Computed values

r2SCAN predicts that ordered CdSn0.5Ge0.5As2 [I-4, #82] (remark: doubtful: the gap is so narrow that the bands may be crossed or inverted) has a calculated energy gap of 0.0 eV.
HISS predicts that fluorite-type LuH2 has a calculated energy gap of 0.0 eV. Measurements on LuH2 (Fm-3m) find a band gap of 0 eV (a metal, no gap).
PBEsol predicts that BaAuMg2Si [I4mm] has a calculated energy gap of 0.0 eV.
r2SCAN+D4 predicts that ordered Cs0.25K0.25Rb0.5BrF [Amm2, #38] has a calculated energy gap of 2.6 eV.